Simulation summary

Na$_{6}$SnS$_{4}$ in P6$_{3}$mc by hybrid DFT (HSE06) (remark: doubtful: it includes the strain energy of another functional's geometry) → ΔH$_{f}$ -0.91 eV per atom
TiTaO$_{4}$ in P2/c by DFT (PBEsol) → ΔH$_{f}$ -2.95 eV per atom
Ca$_{2}$CdTe$_{3}$ in Immm, in the unit cell of Ca$_{2}$MgTe$_{3}$ by DFT (PBEsol) → theoretical energy gap 0.99 eV
15R-ZnS in R3m by DFT (r2SCAN) → volume per atom 19.6 A^3/atom; vs experiment: volume 19.85 Å³/atom (15-layer polytype, diffraction)
Ti$_{2}$AuAl in I4/mmm, in the unit cell of Hf$_{2}$AuAl by LAK → D(E) averaged from about 0.2 eV below to about 0.2 eV above E$_{F}$ 0.652 states/eV per atom, mean Fermi velocity ⟨v$_{F}$⟩ 4.474 10⁵ m/s, DOS spin polarization near E$_{F}$ 20.71 %, highest spin magnetic moment among all atomic sites 0.767 μB
In$_{4}$Ga$_{2}$Se$_{5}$S in P3m1, -1.2% [1-100] uniaxial strain by BLYP+D3(BJ) → theoretical energy gap 0.66 eV
NbAl6 in C2/m by DFT (PBEsol) → θ$_{D}$^el 428.4 K
IrSbTe in P2$_{1}$3, under biaxial strain of +2% in the (111) plane by hybrid DFT (HSE06) → unit cell dimension a 6.460 Å, density 10.89 g/cm³, average nearest-neighbour interatomic distance 2.661 Å, shortest Ir–X distance (X in the first shell) 2.644 Å, maximum first-shell bond length around iridium 2.716 Å, ε$_{⊥}$ (normal to the (111) plane) -1.381 %; vs experiment: unstrained IrSbTe (pyrite type, P213): a = 6.397 Å (298 K, ordered), density 11.2 g/cm³ (298 K, ordered, X-ray density)
UFe4Si4 in I4/m, (001) biaxial strain, ε∥ = +3.6%, ε⊥ = 0 by PBEsol+SOC (remark: not the ground state) → net magnetization 0.22 μ_B/atom
Ba2Sr2Zn in I4/mmm, +0.75% uniaxial strain along [100] by DFT (r2SCAN) → D(E) averaged from about 0.2 eV below to about 0.2 eV above E$_{F}$ 1.175 states/eV per atom, energy difference ΔE with respect to the unstrained lattice 0.208 meV atom⁻¹, uniaxial stress (tension positive) 0.170 GPa
Y$_{2}$CoNi$_{4}$Si$_{3}$ in P-4m2 by DFT (r2SCAN) → D(E) averaged from about 0.2 eV below to about 0.2 eV above E$_{F}$ 0.626 states/eV per atom, DOS spin polarization near E$_{F}$ -11.71 %, highest spin magnetic moment among all atomic sites 1.935 μB
Cu$_{3}$MnSe$_{2}$S$_{2}$ in Cmm2 by WC → net magnetization 0.25 μ_B/atom
Ca3Tl4Al2 in C2/m by MS-PBEl → D(E) averaged from about 0.2 eV below to about 0.2 eV above E$_{F}$ 0.409 states/eV per atom
1T-TaTe$_{2}$ in P-3m1 by r²SCAN+rVV10 → D(E) averaged from about 0.2 eV below to about 0.2 eV above E$_{F}$ 0.583 states/eV per atom, mean Fermi velocity ⟨v$_{F}$⟩ 5.116 10⁵ m/s, G$_{VRH}$ 23.67 GPa, Hill-averaged Young's modulus 57.76 GPa, C11 107.6 GPa, C12 20.38 GPa
TaW$_{3}$Se$_{5}$Te$_{3}$ in P3m1 by rVV10 → ΔH$_{f}$ -0.15 eV per atom
double perovskite Sr$_{2}$AlTaO$_{6}$ in Fm-3m, under biaxial strain of +1% in the (110) plane by r²SCAN0 → theoretical direct gap E$_{g}$,dir 6.138 eV, median of the optical transition energies 12.29 eV
MgB$_{2}$GeN$_{4}$ in I-42m by PET-MAD-S 1.6 (machine-learned potential) → frequency of the lowest Γ-point optical mode (negative values denote imaginary frequencies) 322.3 cm^-1
Hf$_{4}$SnS$_{10}$ in C2/m by revPBE0 → theoretical direct gap E$_{g}$,dir 2.722 eV
Nb$_{2}$Mo$_{2}$Cr$_{6}$CoNi in P2/m by DFT (PBEsol) → theoretical energy gap 0.00 eV
CrMnSb$_{2}$O$_{8}$ in Cmmm by PET-OMat-S (machine-learned potential) → volume per atom 11.5 A^3/atom
Sn3TeSe5 in R3 by r²SCAN-L → m$_{e}$* 0.32 m₀
CsCl-type RhIn by OFR2 → D(E) averaged from about 0.2 eV below to about 0.2 eV above E$_{F}$ 0.606 states/eV per atom, mean Fermi velocity ⟨v$_{F}$⟩ 3.789 10⁵ m/s
BaZnGa$_{2}$Al in I-4m2 by hybrid DFT (HSE06) → theoretical energy gap 0.00 eV
Zn$_{2}$OSe in P4/nmm by DFT (PBEsol) → ΔH$_{f}$ -0.84 eV per atom